First-principles data

Crystal, Space group, Case, experiment, Method, Remark, Result
scandium(III) sulfide, Fddd, -, "optical gap 2.53 eV (at an unstated temperature, by diffuse reflectance, on a powder)", G0W0 with the Wannier-Mott model (from r2SCAN), with the binding by the Wannier-Mott model, computed E_g^opt (G0W0+BSE) 2.44 eV; lowest direct exciton energy (G0W0+BSE) 2.48 eV
Al₂Cu₂TeSe₃, C2, -, -, r2SCAN+rVV10, -, mass density 4.99 g/cm3; formation energy ΔE_cp relative to the most competing phases 15 meV/atom; energy of cohesion 3.93 eV/atom
NiZr₃As₂, Pnma, bromine interstitial, -, DFT (r2SCAN), -, binding energy for single-Br insertion -1.60 eV; V(host + one Br atom) − V(host) 27.7 Å³; net cell magnetic moment change ΔM for one added Br atom 0.00 μ_B
double perovskite Ba2ScTaO6, Fm-3m, -, -, "HSE06 with spin-orbit coupling where it matters, at 300 K", -, n-type DOS effective mass m_d* at the HSE06 level 1.16 mₑ
RhCuAl2, Cmme, (110) surface, -, "RPA, on RPBE's structures", -, E_ads^RPA(CO) -1.17 eV
TiCaAs₂, R3̄m, -, -, DFT (r2SCAN), -, net magnetic moment μ 0.00 Bohr magnetons per atom
ZrTa5C6, C2/m, (10-1) surface, -, the study of adsorption in HSE06+D4 (starting from r2SCAN's structures), -, oxygen adsorption energy E_ads at the HSE06-D4 level 0.00 eV
Cr₄AlCuS₈, F4̄3m, -, -, DFT (r2SCAN), with most of the surface rearranged, elongation of the equilibrium morphology 1; Wulff shape flatness 1; fraction of the Wulff shape covered by the predominant {hkl} family 65 %; surface energy weighted by Wulff facet area fractions 0.71 J/m2; E_f of a 5 nm nanoparticle -0.963 eV/atom; sphericity of the equilibrium crystal shape 0.895
Ir₃WTi₄ (110) surface, Im3̄m, slab: large, -, RPBE, -, RPBE-calculated hydrogen adsorption energy ΔE_H* -1.034 eV
Ca4Ta2O9, P-3c1, -, -, "G₀W₀@r2SCAN, before the exciton", -, computed G0W0 band gap without excitonic effects 7.04 eV
Ca3Cu2Pb2As4, P-3m1, -, -, DFT (r2SCAN), -, net magnetic moment μ 0.00 Bohr magnetons per atom
PtRh₃La₆, P2₁/m, -, -, DFT (r2SCAN), -, net magnetic moment μ 0.00 Bohr magnetons per atom
Sc₃Se (010) surface, Cmcm, -, -, DFT (r2SCAN), -, ΔE_ads of undissociated NH₃ at the r²SCAN level -1.18 eV
zinc-blende Sn₀.₅Ge₀.₅, -, -, -, DFT (r2SCAN), -, atomic volume 28.8 Å³/atom
dihafnium silicide (103) surface, I4/mcm, -, -, DFT (PBEsol), -, electron work function 3.85 eV
Hg₇RhAs₁₆, P1, -, -, r2SCAN+rVV10, -, modulus of rigidity (G) 12 GPa; elastic modulus (E) 33 GPa
C₆O₂N₄F₆, P2₁/c, -, -, r2SCAN+rVV10, -, modulus of rigidity (G) 7 GPa; elastic modulus (E) 17 GPa
Ga₄CoGd₂Ge₂ (001) surface, I4/mmm, -, -, DFT (r2SCAN), -, electron work function 2.99 eV
PtRe₂Ti₃ (102) surface, P4/mmm, -, -, DFT (r2SCAN), -, E_surf 2.84 J/m2
Gd2MoO6, C2/c, -, "band gap 3.28 eV (powder, absorption edge from reflection spectrum)", r2SCAN+U+rVV10, -, computed minimum direct band gap 2.43 eV
magnesium metaborate, C2/c, neutral boron monovacancy, -, DFT (r2SCAN), -, vacancy-induced change in total magnetic moment 1 μ_B
Hf2Ti3N4, P-3m1, -, -, DFT (r2SCAN), -, computed band gap E_g 0.00 eV
yttrium disilicide, I4/mmm, -, -, DFT (r2SCAN), -, incompressibility 88 GPa
SrB4, P4/mbm, (201) surface, -, r2SCAN+rVV10, -, electron work function 2.60 eV
CuNa₄O₃ (010) surface, Cc, -, -, DFT (r2SCAN), -, electron work function 2.94 eV
MoTi₅N₆, C2/m, -, -, DFT (r2SCAN), -, incompressibility 307 GPa
NbZrC₂ (101̄4) surface, R3̄m, -, -, r2SCAN+rVV10, -, electron work function 3.60 eV
SrBe2N2, I4/mcm, (103) surface, -, DFT (r2SCAN), -, E_surf 1.21 J/m2
Ge4Te3S, R3m, -, -, r2SCAN+rVV10, -, mass density 5.62 g/cm3; formation energy ΔE_cp relative to the most competing phases 69 meV/atom; energy of cohesion 3.41 eV/atom
silica, Ibam, nitrogen incorporated on the oxygen sublattice, -, the study of a defect in DD-RSH-CAM (with r2SCAN's lattice and size correction), -, "DD-RSH-CAM donor ionization energy 7.52 eV; DD-RSH-CAM acceptor ionisation energy of the defect, measured from the valence band edge 6.04 eV; min(E_T − E_V, E_C − E_T) for the deepest defect level in DD-RSH-CAM 4.86 eV"
V₈InZn₁₆Bi₇O₄₈, P1, -, -, DFT (r2SCAN), -, atomic volume 12.9 Å³/atom
Pb27Ti2WO33, P1, -, -, r2SCAN+rVV10, -, mass density 9.32 g/cm3; formation energy ΔE_cp relative to the most competing phases 33 meV/atom; energy of cohesion 4.62 eV/atom; electronic density of states at the Fermi level N(E_F) 0.08 per eV per atom